When Mn2FePd (space group P4/mmm) is calculated with DFT (PBE) (remark: doubtful: it includes the strain energy of another functional's geometry), the formation enthalpy is 0.03 eV/atom.

We ran DFT (PBEsol) on CaAl2ZrO6 (space group #155) and found that its atomic volume is 9.8 Å^3/atom.

When Pb2P2S7 (space group #5) (uniaxial strain ∥ [001]: +0.5%) is calculated with DFT (PBE) (remark: doubtful: it relaxed to a cell whose proportions differ from the given one's by over 8%), the harmonic mean of the directional hole effective masses is 0.994 m_e, the strain energy is 0.073 meV/atom and the tension-positive uniaxial stress is 0.143 GPa.

When ordered CuIn0.5Al0.5S2 (space group #164) is calculated with DFT (PBE), the atomic volume is 21.1 Å^3/atom.

In experiments on Ge (diamond, Fd-3m), the bulk modulus is 76 GPa. We ran PET-OMAD-S (machine-learned potential) on lonsdaleite germanium and found that its bulk modulus B0 is 60 GPa.

When Zr3Si3N8 (space group P-6) is calculated with DFT (PBEsol) (remark: doubtful), the harmonic mean of the directional hole effective masses is 3.344 m_e.

In the lab, TiO2 (I41/amd) shows a volume of 12.01 Å³/atom (diffraction). When anatase titanium dioxide is calculated with GFN1-xTB (tight binding), the atomic volume is 10.2 Å^3/atom.

When ordered PtGe0.25Si0.75 (space group #6) is calculated with MACE-MPA-0 (machine-learned potential), the bulk modulus B0 is 182 GPa.

When TaNb3WC5 (space group #160) is calculated with r2SCAN meta-GGA, the density of electronic states g(E) within roughly 0.2 eV on either side of the Fermi level is 0.348 states/eV per atom.

When PbSi3 (space group #115) is calculated with DFT (PBE), the atomic volume is 25.2 Å^3/atom.

When Sr3HfTi2O9 (space group #123) (uniaxial strain ∥ [001]: +2.4%) is calculated with r2SCAN meta-GGA, the harmonic mean of the directional hole effective masses is 1.650 m_e, the strain energy is 6.496 meV/atom and the tension-positive uniaxial stress is 6.858 GPa.

When Cr2AlNbTe6 (space group #146) is calculated with DFT (PBEsol), the density of electronic states g(E) within roughly 0.2 eV on either side of the Fermi level is 0.451 states/eV per atom, the DOS spin polarization near EF is -20.48 % and the maximum local spin moment is 2.490 μ_B.